DFT results

MgO₈Ti₄ (No. 166), +0.5% (0001) biaxial strain / DFT (PBEsol) / mean atomic volume: 11.2 Å3/atom
Co₇Mo₃Nb₃ (No. 160), uniaxial strain ε = +2% along [0001] / r2SCAN meta-GGA / mean atomic volume: 13.0 Å3/atom
BaSrTi2O6 (Cm) / MACE-MPA-0 (machine-learned potential) / mean atomic volume: 12.9 Å3/atom
In2Al2As3Bi (Pm) / TPSS / mean atomic volume: 28.3 Å3/atom
wurtzite zinc telluride (No. 186) / PW91 / mean atomic volume: 29.5 Å3/atom; vs lab value: volume 27.59 Å³/atom (diffraction)
Al₂AsP (No. 115) / DFT (PBEsol) / mean atomic volume: 21.7 Å3/atom
tungsten(VI) sulfide (No. 113), at 2 GPa / PBE+D3(BJ) / mean atomic volume: 26.2 Å3/atom
carborundum (No. 8), uniaxial strain ε = -0.8% along [010] / DFT (PBE) / mean atomic volume: 10.9 Å3/atom; vs lab value: unstrained SiC (R3m): volume 10.35 Å³/atom (diffraction)
CoNiSi₄ (No. 166) / DFT (PBE) / mean atomic volume: 13.0 Å3/atom
CdMgC2S6 (R-3) / DFT (PBE) / mean atomic volume: 19.8 Å3/atom
Si₈Ti₇Zr (No. 47), uniaxial strain ε = +1% along [100] / MACE-MPA-0 (machine-learned potential) / mean atomic volume: 15.0 Å3/atom
AgCuS₂ (No. 14), -0.75% (001) biaxial strain / PET-OMat-S (machine-learned potential) (remark: doubtful: it relaxed to a cell whose proportions differ from the given one's by over 8%) / mean atomic volume: 18.6 Å3/atom